First-principles data

rutile-type RuO2 | HSE06 | volume per atom 10 Å^3/atom [experimental value: volume = 10.46 Å³/atom (diffraction)]
ScAl4P3Se3 [Pmm2, No. 25] | r2SCAN+D3(BJ)-ATM | average electron effective mass 0.60 mₑ
BeCd2ZnTe4 [R3m, No. 160] | HSE06 | calculated smallest valence-to-conduction band gap at the same k-point 1.917 eV
Ag2HgCl2Br2 [C2, No. 5], +2.25% shear strain between [001] and [010] | PBEsol (remark: without LO-TO splitting) | highest-frequency Γ mode without LO–TO splitting 222 cm^-1
CdSiAs2 [P-4m2, No. 115] | PET-OMAD-S (machine-learned potential) | compression modulus 65 GPa
VWPt6 [P-6m2, No. 187] | PBEsol | electrical resistivity at 300 K 21 μΩ·cm
TaRh2 [Cmcm, No. 63], -2.4% biaxial strain in the (010) plane | PBEsol | DOS near EF (about ±0.2 eV) 0.683 states/eV per atom | E_strain 22.00 meV/atom | average in-plane stress (tensile positive) -10.20 GPa
TaWSe3Te [P3m1, No. 156] | LDA | volume per atom 21 Å^3/atom
Sc4SiSe3 [I4/mmm] | WC | DOS near EF (about ±0.2 eV) 0.427 states/eV per atom
Ba2MgF6 [I4/mmm, No. 139], +1.5% biaxial strain in the (001) plane, other dimensions held | HLE17 | calculated band gap Eg 8.5 eV
W4Cu [I4/m, No. 87] | PBEsol+DMFT | largest long-lived d-shell local moment in the paramagnetic state 0.012 μ_B | largest instantaneous d-electron local moment 0.491 μ_B | quasiparticle mass renormalization 1.002
GeSnO3 [R-3, No. 148] | r2SCAN | volume per atom 16 Å^3/atom